First-principles data

* wurtz-stannite Li2CdGeS4: rVV10 volume 22 Å³/atom; vs experiment: volume = 21.10 Å³/atom (296 K, diffraction)
* monoclinic Li2ZrO3 [C2/c]: revPBE volume 11 Å³/atom
* K2CrO4 [Pnma]: B3LYP volume 18 Å³/atom; vs experiment: volume = 16.84 Å³/atom (diffraction)
* Na2In2GeSe6 [Cc]: r2SCAN+D4 volume 29 Å³/atom; vs experiment: volume = 28.33 Å³/atom (293 K, diffraction)
* C15 TaV2 [Fd-3m]: rVV10 volume 15 Å³/atom; vs experiment: volume = 15.29 Å³/atom (diffraction)
* beryllium boride (Be4B) [P4/nmm]: BLYP volume 8 Å³/atom; vs experiment: volume = 8.00 Å³/atom (diffraction)
* barium strontium titanium oxide (BaSrTi2O6) [Fm-3m]: r2SCAN+D4 volume 12 Å³/atom
* antifluorite Mg2Sn [Fm-3m]: r2SCAN volume 26 Å³/atom; vs experiment: volume = 25.73 Å³/atom (diffraction)
* green phase BaSm2CuO5: B3LYP volume 15 Å³/atom; vs experiment: volume = 14.42 Å³/atom (diffraction)
* hexagonal GaN: r2SCANh volume 11 Å³/atom; vs experiment: volume = 11.52 Å³/atom (diffraction)
* CeAl2 [Fd-3m]: B3LYP volume 23 Å³/atom; vs experiment: volume = 21.74 Å³/atom (diffraction)
* BGO (Bi4Ge3O12): r2SCAN+D3 volume 15 Å³/atom; vs experiment: volume = 15.22 Å³/atom (diffraction)
* Ba3P3O10Cl [Pca21]: r2SCAN volume 17 Å³/atom; vs experiment: volume = 16.64 Å³/atom (293 K, diffraction)
* cubic GaV4S8: r2SCAN+rVV10 volume 17 Å³/atom; vs experiment: volume = 17.34 Å³/atom (diffraction)
* rutile-type NiF2: PBE+D3 (remark: D3 may have made this false) volume 11 Å³/atom; vs experiment: volume = 11.11 Å³/atom (diffraction)
* beta-Bi2Mo2O9: PBE+U volume 16 Å³/atom; vs experiment: volume = 14.81 Å³/atom (diffraction)